DFT results

formula & space group & method & volume per atom [Å³/atom] & lab value \\
\hline
Li2SiO3 & Aem2 & GGA-PBEsol & 10.1 & Li2SiO3 (Cmc21): volume = 9.84 Å³/atom (diffraction) \\